r2SCAN+rVV10 gives Zr3N2 [R3m] a formation energy per atom of -1.6 eV/atom.
GGA-PBEsol gives CdZnSSe [R3m] (remark: without LO-TO splitting) a highest Γ-point phonon frequency of 327 cm^-1.
GGA-PBEsol predicts that K5AuO2S [P4/mmm] has an atomic volume of 27 Å³/atom.
r²SCAN gives Al4P2AsSb [R3m] (at 8 GPa) a ΔV/V_0 of -8.467 %.
HSE predicts that Sr2PtCu [R3m] (constrained to the Sr2NiCu lattice) has an average DOS within approximately ±0.2 eV of the Fermi level of 0.668 states/eV per atom and an average Fermi velocity of 4.481 10⁵ m/s.
GGA-PBEsol predicts that In7AlP8 [F-43m] has an electron effective mass of 0.07 mₑ.
r²SCAN predicts that K2HfCl2I4 [C2/m] (remark: doubtful) has an electron effective mass of 1.22 mₑ.
r2SCAN+D3(BJ) gives CuAgS2C2O6F6 [R3] a formation energy per atom of -1.3 eV/atom.
GGA-PBEsol predicts that Fe3InSn2 [P6/mmm] (remark: not the ground state) has a polycrystalline transverse sound velocity of 2.830 km/s and a Debye temperature from elastic constants of 363.3 K.
r²SCAN predicts that AuCuIn2Te4 [I-4] (remark: without LO-TO splitting) has a highest Γ-point phonon frequency of 171 cm^-1.
GGA-PBEsol gives MgScCuP2 [P3m1] a lowest Γ-point phonon frequency excluding acoustic modes (imaginary reported as negative) of 93.58 cm^-1.
LDA predicts that BaAg2GaSn [Imm2] has an average DOS within approximately ±0.2 eV of the Fermi level of 0.481 states/eV per atom.
GGA-PBEsol predicts that CdZnS2 [R3m] (remark: without LO-TO splitting) has a highest Γ-point phonon frequency of 334 cm^-1.
GGA-PBEsol predicts that alpha-cristobalite silicon dioxide [P4_12_12] (+0.5% biaxial strain parallel to (001)) has a calculated direct gap E_g,dir of 5.534 eV. Experimentally, unstrained SiO2 (P42/mnm) has an optical gap of 8.75 eV (single crystal, 290 K, optical absorption threshold).
HSE predicts that CrCdInF6 [P312] (constrained to the MoCdInF6 lattice) (remark: without LO-TO splitting) has a highest Γ-point phonon frequency of 494 cm^-1.
PET-MAD-S 1.6+D3(BJ) (machine-learned potential) predicts that InSbSTe2 [C2/m] has a polycrystalline shear modulus in the Voigt-Reuss-Hill approximation of 15.33 GPa, a polycrystalline Young's modulus (Hill) of 39.38 GPa, a highest Γ-point phonon frequency of the simulation cell of 240.2 cm^-1 and an isotropic Poisson ratio (VRH) of 0.284.
r²SCAN gives alpha-cristobalite GeO2 [P41212] (-1.5% biaxial strain in the (100) plane, other dimensions held) a static dielectric constant of 5. As measured, unstrained GeO2 (P42/mnm) has a static permittivity of 14.5 (single crystal, in the basal plane, infrared reflectance).
r2SCAN+D3(BJ) predicts that copper indium diselenide (CuInSe2) [Pm] (at a pressure of 0.5 GPa) has a lowest Γ-point phonon frequency excluding acoustic modes (imaginary reported as negative) of 38.83 cm^-1.
MACE-MPA-0 (machine-learned potential) gives LaTi2PdIr [I4mm] a lowest Γ-point phonon frequency excluding acoustic modes (imaginary reported as negative) of 71.85 cm^-1.
SevenNet-l3i5+D3(BJ) (machine-learned potential) predicts that InGaAl4P6 [P3m1] (-2% biaxial strain in the (0001) plane) has an atomic volume of 20 Å³/atom.
GGA-PBEsol predicts that lanthanum yttrium oxide (LaYO3) [P6_3/mmc] (remark: without LO-TO splitting) has a highest Γ-point phonon frequency of 582 cm^-1.
HISS gives Zr2TaNbGe2 [Immm] (+1.5% biaxial strain in the (001) plane) an atomic volume of 19 Å³/atom.
r²SCAN predicts that Ba2SbAsO6 [Fm-3m] (remark: doubtful) has a hole effective mass (harmonic mean over directions) of 0.579 mₑ.
LDA gives Zn3Si [Pmmm] (remark: doubtful: it includes the strain energy of another functional's geometry) a formation energy per atom of 0.2 eV/atom.
MACE-MPA-0 (machine-learned potential) predicts that MoRu2 [Cmcm] (remark: without LO-TO splitting) has a highest Γ-point phonon frequency of 183 cm^-1.
PET-OMat-S (machine-learned potential) gives AlSiP [P3m1] an atomic volume of 21 Å³/atom.
DD-RSH-CAM predicts that InAlSb2 [P-4m2] (+1.6% biaxial strain in the (001) plane, other dimensions held) (remark: doubtful: the k-mesh, or the interpolation on it, may be too coarse) has a calculated direct gap E_g,dir of 0.847 eV.
r²SCAN predicts that HfPdAgSn [F-43m] has a lowest Γ-point phonon frequency excluding acoustic modes (imaginary reported as negative) of 94.35 cm^-1.
OFR2 gives iridium monosilicide (IrSi) [P4/nmm] an average DOS within approximately ±0.2 eV of the Fermi level of 0.648 states/eV per atom.
r²SCAN gives Au2CdZn [P4/mmm] a density of 13.82 g cm⁻³, a mean nearest-neighbour distance of 2.765 Å, a unit cell dimension a of 3.146 Å, a c-axis lattice parameter of 6.941 Å and a mean distance between the cadmium site and the 12 closest atoms of 3.013 Å.
GGA-PBEsol predicts that YCuOSe [P4/nmm] has a formation energy per atom of -2.0 eV/atom.
LDA predicts that Rh5Au [P4/mmm] (on the lattice of Pt5Au) has an average DOS within approximately ±0.2 eV of the Fermi level of 1.533 states/eV per atom.